Hg7O3Cl2 (Pbcm), -1% biaxial strain in the (001) plane by r2SCAN => atomic volume 22.7 A^3/atom; vs experimental value: unstrained Hg7O3Cl2 (Pbcm): volume = 22.02 Å³/atom (diffraction)